[DFT-LDA] MnZn3S4 (Pm-3m): energy of formation = -0.57 eV per atom
[GGA-PBE] NbMoSe4 (Cm) (remark: doubtful: it includes the strain energy of another functional's geometry): energy of formation = -0.74 eV per atom
[MACE-MPA-0 (machine-learned potential)] InSc2N3 (Amm2): energy of formation = -1.17 eV per atom
[r2SCAN+rVV10] GeSb2Se4 (R3m) (remark: doubtful: it includes the strain energy of another functional's geometry): energy of formation = -0.23 eV per atom
[GGA-PBE] ordered Si0.5Sn0.125Ge0.375 (Fmm2): energy of formation = 0.06 eV per atom
[GGA-PBEsol] CdMg3ZnTe5 (Pm): energy of formation = -0.63 eV per atom
[GGA-PBE] GeSn4SiN8 (Pm): energy of formation = 0.12 eV per atom
[SevenNet-0 (machine-learned potential)] SrNbO3 (P4/mbm): energy of formation = -2.79 eV per atom
[GGA-PBE] zinc-blende InSb (F-43m): energy of formation = -0.12 eV per atom [observed: formation enthalpy -30.5 kJ/mol (298.15 K)]
[GGA-PBEsol] Cd2ZnTe3 (I-4m2): energy of formation = -0.38 eV per atom
[PBE+D3(BJ)] CuSbS2 (Pnma) (remark: doubtful: it includes the strain energy of another functional's geometry): energy of formation = -0.33 eV per atom [observed: formation enthalpy -126.9 kJ/mol (powder, 298 K, EMF with a Cu+ solid electrolyte)]
[PET-OMat-S (machine-learned potential)] Fe4Co6Mn5Ni (Fmmm): energy of formation = 0.03 eV per atom
[rVV10] Sn2Ge6TeSSe6 (Cm): energy of formation = -0.29 eV per atom
[r2SCAN+D3(BJ)] Cd2AsCl (P3m1) (remark: doubtful: it includes the strain energy of another functional's geometry): energy of formation = -0.48 eV per atom
[PET-OMat-S+D3(BJ) (machine-learned potential)] metacinnabar (HgS): energy of formation = -0.19 eV per atom [observed: formation enthalpy -53.6 kJ/mol (black, cubic)]
[GGA-PBEsol] IrNi3GeSi3 (Pm): energy of formation = -0.56 eV per atom
[GGA-PBEsol] IrPtSi2 (Pmc2_1): energy of formation = -0.79 eV per atom
[rVV10] ordered W0.5Mo0.5Se2 (C2/m) (remark: doubtful: it includes the strain energy of another functional's geometry): energy of formation = -0.50 eV per atom
[WC] Al2InB3SbAs5 (Cm) (remark: doubtful: it includes the strain energy of another functional's geometry): energy of formation = 0.07 eV per atom
[RPBE] HfZrMo2W2 (Imm2) (remark: doubtful: it includes the strain energy of another functional's geometry): energy of formation = -0.16 eV per atom
[PET-OMat-S (machine-learned potential)] CoNiAs2 (Pmma): energy of formation = -0.27 eV per atom
[PET-OMat-S (machine-learned potential)] Bi5Si3 (Pm-3m): energy of formation = 0.45 eV per atom
[MS2] zinc-blende AlP (remark: doubtful: it includes the strain energy of another functional's geometry): energy of formation = -0.77 eV per atom [observed: formation enthalpy -166.5 kJ/mol (single crystal, 298 K)]
[revTPSS] tetragonal Na3PS4: energy of formation = -0.94 eV per atom